DFT results

Li4SrSe2Br2 [No. 123] (+1.5% uniaxial strain along [110]) was studied in DFT-PBE, where its reciprocal of the direction-averaged inverse hole effective mass equals 0.859 mₑ, its strain-induced change in total energy equals 0.651 meV per atom and its tension-positive uniaxial stress equals 0.572 GPa. Within DFT-r2SCAN, MoSiC2 [P3m1] (+3% uniaxial strain along [0001]) is found to have a lowest optical-branch frequency at the BZ center (negative for an imaginary mode) of 163.7 cm⁻¹. ordered CsCaCl2.5Br0.5 [No. 65] was studied in DFT-PBEsol, where its electron effective mass m* equals 0.37 mₑ. Within LAK, Sr2LaRuO6 [No. 148] (+3% biaxial strain in the (11-20) plane) (remark: doubtful) is found to have an electron effective mass m* of 0.97 mₑ. Within PET-OMat-S (machine-learned potential), ordered GaP0.5As0.5 [No. 156] (-3% biaxial strain in the (10-10) plane, other dimensions held) is found to have a strain-induced change in total energy of 21.97 meV per atom and a direction-averaged in-plane stress σip (positive for tension) of -5.613 GPa. Li3SbO4 [No. 139] (+1.6% biaxial strain in the (001) plane) was studied in DFT-PBEsol, where its lowest optical-branch frequency at the BZ center (negative for an imaginary mode) equals -79.25 cm⁻¹, its average ε∞ equals 4.223 and its static refractive index n(0) averaged over directions equals 2.055. In3Al4P3As4 [No. 160] (-0.8% biaxial strain in the (0001) plane) was studied in DFT-PBEsol, where its strain along the (0001) plane normal equals 0.460 %. Pt3ZnO6 [Cmmm] was studied in HSE06@PBE, where its calculated VBM–CBM gap equals 1.34 eV. Within DFT-PBEsol, ordered Hf0.5Zr0.5O2 [No. 115] (+4.5% shear strain between [001] and [110]) is found to have a strain-induced change in total energy of 2.128 meV per atom and a shear stress of 1.411 GPa. Ag5FeSi2O8 [No. 5] was studied in PBE+U, where its ΔHf equals -1.54 eV per atom. Li2MgMn3O8 [No. 166] (-0.8% biaxial strain in the (0001) plane) was studied in DFT-PBE, where its total magnetic moment per atom equals 0.64 Bohr magnetons per atom. As measured, Li2MgMn3O8 (P4332) has a net moment of 0.643 μB/atom (roughly, at 1.8 K, by magnetisation measurements, on a polycrystal). Within DFT-PBE, ordered Si0.5Ge2.5N4 [No. 6] is found to have a minimum distance from N to its nearest neighbors of 1.747 Å and a maximum distance from N to its first-shell neighbors of 1.888 Å. Within DFT (LDA), ordered Mg0.5Cd0.5Ag [No. 225] is found to have a calculated VBM–CBM gap of 0.00 eV. PbFCl-type SrFCl (+1.5% uniaxial strain along [100]) was studied in PET-MAD-S 1.6 (machine-learned potential), where its V/N equals 20.0 Å³/atom. Experiment gives unstrained SrFCl (P4/nmm) a volume of 19.74 Å³/atom (diffraction). Within MACE-MPA-0 (machine-learned potential), Pb2TiTaO6 [No. 123] is found to have a bulk modulus of 158 GPa. HfWCSi [R3m] (+0.8% biaxial strain in the (0001) plane) was studied in DFT-PBEsol, where its V/N equals 14.1 Å³/atom.